{"formula": "tetragonal Y-Fe-Sn compound YFeSn", "sg": "P4/nmm", "case": "on the lattice of YFeGe", "xc": "DFT (r2SCAN)", "remark": "doubtful: the cells may be in different spin or electronic states, so their differences needn't come from the stated change", "magnetization M [Bohr magnetons per atom]": 0.90}
{"formula": "tetragonal Pu₂SOF₂", "sg": "P4̄m2", "case": "P-4m2 order with 100% unlike pairs", "xc": "hybrid DFT (HSE06)", "magnetization M [Bohr magnetons per atom]": 1.67}
{"formula": "tetragonal iron palladium antimonide FePd₅Sb", "sg": "P4/mmm", "case": "-0.75% uniaxial strain along [110]", "xc": "hybrid DFT (HSE06)", "magnetization M [Bohr magnetons per atom]": 0.00}
{"formula": "tetragonal UPSe", "sg": "P4/nmm", "xc": "DFT (PBEsol)", "magnetization M [Bohr magnetons per atom]": 0.70, "measured": "UPSe (I4/mmm): saturation moment per atom 0.3433 μB (5 K, spontaneous moment from easy-axis magnetisation)"}
{"formula": "orthorhombic Ti-Cu compound TiCu₂", "sg": "Cmcm", "xc": "DFT (PBEsol)", "magnetization M [Bohr magnetons per atom]": 0.27}
{"formula": "orthorhombic Co-Pd compound CoPd₅", "sg": "Cmmm", "case": "at 5 GPa", "xc": "LDA (VWN)", "magnetization M [Bohr magnetons per atom]": 0.61}
{"formula": "cubic copper manganese selenide CuMn₂Se₄", "sg": "Fd3̄m", "case": "spins up-up-down-down", "xc": "WC", "magnetization M [Bohr magnetons per atom]": 0.00}
{"formula": "MnBiO", "sg": "R-3m", "xc": "DFT (PBEsol)", "magnetization M [Bohr magnetons per atom]": 1.29}
{"formula": "hexagonal nickel germanide Ni₇Ge", "sg": "P6̄m2", "case": "+3.6% biaxial strain in the (0001) plane, other dimensions held", "xc": "hybrid DFT (HSE06)", "remark": "doubtful: the cell isn't fully relaxed", "magnetization M [Bohr magnetons per atom]": 0.72}
{"formula": "Fe5Ge2", "sg": "Ibam", "xc": "hybrid DFT (HSE06)", "magnetization M [Bohr magnetons per atom]": 1.94}
{"formula": "tetragonal LaCrO₄ (lanthanum chromate(V))", "sg": "I4₁/a", "case": "spins ferromagnetic", "xc": "PBEsol+SOC", "magnetization M [Bohr magnetons per atom]": 0.17}
{"formula": "CuIn2PtO6", "sg": "R3", "xc": "DFT (PBEsol)", "magnetization M [Bohr magnetons per atom]": 0.10}